DFT results

Sr2TiNbO6 in I4/m by BLYP -> density of states within about 0.2 eV of the Fermi level 0.246 states/eV per atom
Ti4WC5 in R-3m by LAK (remark: doubtful: it includes the strain energy of another functional's geometry) -> formation energy -0.77 eV per atom
Ti7C3N4 in R3m, (11-20) in-plane biaxial strain of +1.5% by vdW-DF-C09 -> density of states within about 0.4 eV of the Fermi level 0.326 states/eV per atom
Y3Si6N11 in P4bm by PBE -> hole mass (harmonic mean over directions) 1.594 m_e
mercurous bromide in I4/mmm, +0.8% strain applied along the [100] axis by r²SCAN+D3(BJ) (remark: doubtful) -> hole mass (harmonic mean over directions) 0.718 m_e
IrPt2NiSi4 in Pm by LDA -> density of states within about 0.2 eV of the Fermi level 0.252 states/eV per atom
Cu2HfVO4 in P4/mmm by LDA (remark: doubtful: it includes the strain energy of another functional's geometry) -> formation energy -1.86 eV per atom
WPt3 in I4/mmm, -2.25% biaxial strain in the (001) plane by r2SCAN -> density of states within about 0.2 eV of the Fermi level 0.536 states/eV per atom, mean Fermi velocity 5.516 10⁵ m/s, energy relative to the unstrained cell 19.42 meV/atom, mean in-plane stress, positive in tension -9.938 GPa
Hf3SiCN3 in P4mm by PBE -> formation energy -1.04 eV per atom
silicon carbide in R-3m, -1.6% strain applied along the [11-20] axis by MEAM (force field) (remark: without LO-TO splitting) -> highest zone-center phonon frequency 1548 cm⁻¹ [lab value: unstrained SiC (3-layer polytype, F-43m): highest zone-centre phonon = 795 cm⁻¹ (Raman)]
Cs6CdZnCl10 in I-42m by PBEsol -> mean electron effective mass 0.53 electron masses
Ba2ZrSnO6 in Fm-3m by LDA -> volume 14.1 Å³ per atom
Ti3Pt2CuAl6 in Imm2 by PET-OMAD-S (machine-learned potential) -> shear modulus (Hill average) 61.31 GPa, Young's modulus (Hill average) 158.6 GPa, Poisson's ratio (Hill average) 0.294, longitudinal speed of sound in a polycrystal 5.442 km/s, transverse speed of sound in a polycrystal 2.941 km/s, elastic Debye temperature 397.8 K
Ga2PAs in P3m1 by HSE06 -> calculated band gap 1.56 eV [lab value: Ga2PAs (alloy, F-43m): band gap = 2.0 eV (300 K)]
Ti2P in P-62m by PW91 -> volume 14.9 Å³ per atom
antiperovskite Co3InN, at the lattice parameters of Co3CdN by revPBE -> net magnetic moment 0.58 μB per atom